Calculated properties

| formula | symmetry | case | method | remark | result | experiment |
|---|---|---|---|---|---|---|
| CuSeO3 | P-1 | - | HSE03 | not the ground state | highest spin magnetic moment among all atomic sites 0.746 μB | CuSeO3 (monoclinic, P21/c): ordered moment = 0.73 μB (for Cu, 1.5 K, neutron diffraction) |
| trigonal Au2CrO2 | P-3m1 | - | r2SCAN+SOC | - | highest spin magnetic moment among all atomic sites 2.707 μB; max. abs. orbital moment on a single atom 0.026 μB | - |
| TiMnRhSn | F-43m | on the lattice of TiMnRhGe | GGA-PBEsol | - | highest spin magnetic moment among all atomic sites 0.000 μB | - |
| orthorhombic MnPd2PtO6 | Cmmm | ε_biax = +1.5% in the (001) plane, all other strains zero | HSE | - | highest spin magnetic moment among all atomic sites 4.471 μB; E(ε) − E(0) 7.965 meV per atom; mean in-plane stress σ_∥ (positive = tensile) 7.431 GPa | - |
| rhombohedral MnHfCl6 | R-3 | - | HISS | - | highest spin magnetic moment among all atomic sites 4.669 μB | - |
| rhombohedral Ti6WO12 | R-3 | - | PBEsol+SOC | - | highest spin magnetic moment among all atomic sites 0.438 μB; max. abs. orbital moment on a single atom 0.087 μB | - |
| rhombohedral La6IrO12 | R-3 | +0.8% axial strain in the [0001] direction | r²SCAN | - | highest spin magnetic moment among all atomic sites 1.400 μB; E(ε) − E(0) 0.497 meV per atom; uniaxial tensile stress (negative in compression) 1.216 GPa | - |
| NaCeOsH6 | F-43m | at 8 GPa | GGA-PBEsol | - | highest spin magnetic moment among all atomic sites 0.809 μB | - |
| V3GaO8 | Cm | - | optB88-vdW | - | highest spin magnetic moment among all atomic sites 0.887 μB | - |
| trigonal ZrMn2O6 | P-31m | - | r2SCAN+rVV10 | not the ground state | highest spin magnetic moment among all atomic sites 2.602 μB | - |
| tetragonal Cu2MnSiSe4 | I-42m | +1.6% (001) biaxial strain | GGA-PBEsol | - | highest spin magnetic moment among all atomic sites 4.199 μB; E(ε) − E(0) 2.624 meV per atom; mean in-plane stress σ_∥ (positive = tensile) 1.241 GPa | - |
| rhombohedral CoMoF6 | R-3 | - | HSE | not the ground state | highest spin magnetic moment among all atomic sites 2.758 μB | - |
| rhombohedral GdAgO2 | R-3m | - | HSE12s | - | highest spin magnetic moment among all atomic sites 6.957 μB | - |
| rhombohedral AgCuF6 | R-3 | - | TASK | - | highest spin magnetic moment among all atomic sites 0.094 μB | - |
| Rb2MoOBr5 | I4mm | on the lattice of Cs2MoOBr5 | DD-PBE0 | - | highest spin magnetic moment among all atomic sites 0.497 μB | - |
| Sr2CoZnO2Se2 | P3m1 | - | HISS | not the ground state | highest spin magnetic moment among all atomic sites 2.501 μB | - |
| Fr2MoOI5 | I4mm | -1.5% uniaxial strain along [110] | r²SCAN | not the ground state | highest spin magnetic moment among all atomic sites 0.462 μB; E(ε) − E(0) 0.288 meV per atom; uniaxial tensile stress (negative in compression) -0.143 GPa | - |
| Sr2MnO3 | Immm | +1% uniaxial strain along [010], other dimensions held | HSE | doubtful: the k-mesh, or the interpolation on it, may be too coarse | highest spin magnetic moment among all atomic sites 3.471 μB | - |
| NaCrTiS4 | Cm | at 10 GPa | GGA-PBEsol | - | highest spin magnetic moment among all atomic sites 2.405 μB | - |
| Mn2CoMoO6 | R3 | - | HSE | doubtful | highest spin magnetic moment among all atomic sites 2.595 μB | - |
| monoclinic Na3TiCo2O6 | C2/m | - | r²SCAN | - | highest spin magnetic moment among all atomic sites 2.874 μB | - |
| triclinic CoC2N2S2 | P-1 | - | Hartree-Fock | - | highest spin magnetic moment among all atomic sites 0.927 μB | CoC2N2S2 (C2/m): ordered moment = 3.018 μB (for Co, 1.5 K, powder neutron diffraction) |
| rhombohedral Ba2SrMn2O8 | R-3m | - | HSE12 | - | highest spin magnetic moment among all atomic sites 1.664 μB | - |
| orthorhombic MgNiO2 | Pmmm | - | GGA-PBEsol | - | highest spin magnetic moment among all atomic sites 1.287 μB | - |
| rhombohedral Ba2OsBiO6 | R-3 | +1.5% axial strain in the [1-100] direction | rev-vdW-DF2+SOC | not the ground state | highest spin magnetic moment among all atomic sites 1.714 μB; max. abs. orbital moment on a single atom 0.151 μB | - |
| tetragonal BaNi2Ti2O7 | I4/mmm | - | HSE | not the ground state | highest spin magnetic moment among all atomic sites 1.733 μB | - |
| rhombohedral Li2RuBr6 | R-3 | - | PBEsol+SOC | - | highest spin magnetic moment among all atomic sites 1.295 μB; max. abs. orbital moment on a single atom 0.246 μB | - |
| SrRuTeO6 | P312 | -2.4% uniaxial strain along [0001] | mBJ | - | highest spin magnetic moment among all atomic sites 1.550 μB | - |
| 1T-Li2NiO2 | - | - | HSE | - | highest spin magnetic moment among all atomic sites 1.725 μB | - |
| trigonal CrCdGaF6 | P312 | - | HSE | - | highest spin magnetic moment among all atomic sites 2.591 μB | - |
| rhombohedral InFeB2O6 | R-3 | -1% axial strain in the [11-20] direction | TASK | not the ground state | highest spin magnetic moment among all atomic sites 4.318 μB | - |
| monoclinic OsHBr6 | C2/m | P = 2 GPa | r2SCAN+D3(BJ) | - | highest spin magnetic moment among all atomic sites 1.593 μB | - |